Simulation summary

Crystal & Space group & System & Method & Remark & Result & experimental value \\
\hline
Cd$_{3}$In$_{2}$GaP$_{3}$Se$_{3}$ & Cm & -0.8% biaxial strain in the (010) plane & HSE06 & - & theoretical band gap 1.4 eV & - \\
LaYV$_{2}$O$_{8}$ & I$\bar{4}$m2 & - & PBEsol+U & doubtful: it includes the strain energy of another functional's geometry & energy of mixing from LaVO4 and YVO4 in the I41/amd structure 17.46 meV/atom & - \\
MgMoN$_{2}$ & P6$_{3}$/mmc & +4.5% biaxial strain in the (10-10) plane & PBEsol & - & static dielectric constant 18 & - \\
OsPt$_{5}$ & Cmmm & - & PBEsol & - & lowest optical phonon at the zone centre (negative if imaginary) 98.92 cm⁻¹ & - \\
AlSb & F-43m & -1% uniaxial strain along [111] & PBEsol & - & lowest optical phonon at the zone centre (negative if imaginary) 313.3 cm⁻¹; mean lattice thermal conductivity at 300 K 40.63 W/(m K); lattice thermal conductivity across the c axis at 300 K 40.85 W/(m K); lattice thermal conductivity along the c axis at 300 K 40.21 W/(m K); mean lattice thermal conductivity at 300 K with a single isotope of each element 41.46 W/(m K) & unstrained AlSb (F-43m): thermal conductivity 56 W/(m K) (300 K); unstrained AlSb (cubic, F-43m): thermal conductivity 0.57 W/(cm K) (300 K); unstrained AlSb (zincblende, F-43m): thermal conductivity 57 W/(m K) (298 K) \\
Sc2ZrTiAg8 & I4/mmm & - & PET-OMat-S (machine-learned potential) & without LO-TO splitting & highest zone-center phonon 224 cm-1 & - \\
YInSbAsO$_{8}$ & I$\bar{4}$m2 & - & LDA & - & mean electronic relative permittivity 4.145; long-wavelength refractive index (mean over directions) 2.036; birefringence (extraordinary less ordinary index) 0.149 & - \\
Sc4ZnCd3Sn4 & Imm2 & - & r2SCAN & doubtful: it relaxed to a cell whose proportions differ from the given one's by over 8% & formation energy -0.4 eV/atom & - \\